Simulation summary

CdS (P3₂21, No. 154) was studied in SCAN+rVV10, where its average volume per atom equals 21.4 Å³ per atom. Measurements on CdS (F-43m) find a volume of 24.81 Å³/atom (diffraction).
Eu2FeH6 (Fm-3m) was studied in r2SCAN, where its average volume per atom equals 10.7 Å³ per atom.
beta-Ni₄Mo was studied in PBEsol, where its average volume per atom equals 11.2 Å³ per atom. In the lab, Ni4Mo (I4/m) shows a volume of 11.66 Å³/atom (diffraction).
PbBaF₂Br₂ (P4mm, No. 99) was studied in PET-MAD-S 1.6 (machine-learned potential), where its average volume per atom equals 23.8 Å³ per atom.